Computed values

LiVTe2 in P63/mmc (+2% isotropic strain within the (0001) plane) was studied in PBEsol, where its calculated band gap equals 0.2 eV.
Within M06-2X, LiBa4CuC2O10 in I-42m (uniaxial ε_[100] = +1.5%, ε_⊥ = 0) is found to have a calculated band gap of 6.2 eV.
Within M08-HX, ordered GaP0.2Sb0.8 in Cm is found to have a calculated band gap of 3.0 eV.
Within HSE12s, ordered Sc4ZrZn0.5Hg0.5 in I4/mmm (-1% [110] uniaxial strain) is found to have a calculated band gap of 0.0 eV.
B2PSb in P-4m2 (strained +1.12% in shear between [110] and [001]) was studied in PBEsol, where its calculated band gap equals 0.5 eV.
Within PBEsol, Sc6Ga2N in Fm-3m (+1% isotropic strain within the (001) plane) is found to have a calculated band gap of 0.0 eV.
Within LDA, ordered PbBeS0.5Se1.5 in P3m1 is found to have a calculated band gap of 0.2 eV.
In experiments on unstrained CdP2 (P43212), the band gap is 2.06 eV (single crystal, 300 K). Within evGW0@r2SCAN, cadmium diphosphide in Pna21 (uniaxial ε_[010] = -1.5%, ε_⊥ = 0) is found to have a calculated band gap of 2.2 eV.
Within HSE06+D3, bismuth trifluoride in Cmcm is found to have a calculated band gap of 6.4 eV.
Within evGW@r2SCAN, ScGaAlN3 in Imm2 (at 2.5 GPa) is found to have a calculated band gap of 3.5 eV.
Zr5Ru3 in P4/mmm (-1.5% [110] uniaxial strain) was studied in r2SCAN, where its calculated band gap equals 0.0 eV.
CuSc2CrO6 in C2/m was studied in HSE06 (remark: doubtful), where its calculated band gap equals 1.9 eV.
ordered In0.5Ga0.5S in R3m (-1% isotropic strain within the (0001) plane) was studied in PBE0, where its calculated band gap equals 2.9 eV.
Within LDA, ordered AlP0.4As0.4Sb0.2 in R3m is found to have a calculated band gap of 0.2 eV.
In2MnZnF6 in Fm-3m (ε_biax = +2% in the (110) plane, all other strains zero) was studied in HSE06, where its calculated band gap equals 3.8 eV.
In3AlAs4 in R3m was studied in revTPSS, where its calculated band gap equals 0.2 eV.
SnPbGe3Si3 in Pm (+1.6% biaxial strain in the (001) plane) was studied in PBEsol, where its calculated band gap equals 0.0 eV.
ordered Ga0.75Al0.25P0.25As0.75 in R3m (at 2 GPa) was studied in B3PW91, where its calculated band gap equals 2.3 eV.
When unstrained SiP (Cmc21) is measured, the band gap is 1.71 eV. Within HISS, silicon phosphide in R3m (with the lattice vectors of GeP) is found to have a calculated band gap of 1.0 eV.
CsSnFBr2 in P21/m (at 1.5 GPa) was studied in LDA, where its calculated band gap equals 2.6 eV.
Within HSE06, CsRbLiRhBr6 in P3m1 (+3% biaxial strain in the (11-20) plane) is found to have a calculated band gap of 2.9 eV.
Within TM, β-Co2As2O7 in C2/m (at 10 GPa) is found to have a calculated band gap of 1.2 eV.
Within PBEsol, WCoPt in Imm2 (-2% uniaxial strain along [010]) is found to have a calculated band gap of 0.0 eV.
rhombohedral bismuth ferrite in R3c (-1% isotropic strain within the (10-10) plane) was studied in HSE06, where its calculated band gap equals 3.5 eV.
Within r2SCAN+rVV10, LaPtNiSn in R3m is found to have a calculated band gap of 0.0 eV.
Within HSE06, Ac2YTl3Te6 in C2/m is found to have a calculated band gap of 1.6 eV.
ordered Al2S2Te0.5Se0.5 in Imm2 was studied in HSE06, where its calculated band gap equals 3.5 eV.
Within HSE06, gallium germanium telluride in C2/m is found to have a calculated band gap of 0.9 eV.
K4GaBr5 in I4 (ε_biax = +3% in the (001) plane, all other strains zero) was studied in WC, where its calculated band gap equals 3.4 eV.
Within HSE06, Sc3RuAg2 in P4/mmm is found to have a calculated band gap of 0.0 eV.
HfTaGe in I4/mmm was studied in GAM, where its calculated band gap equals 0.0 eV.
Measurements on Cu2O (Pn-3m) at ambient pressure find a band gap of 2.0 eV (bulk). Within HSE06, cuprite cuprous oxide (at 8 GPa) is found to have a calculated band gap of 2.1 eV.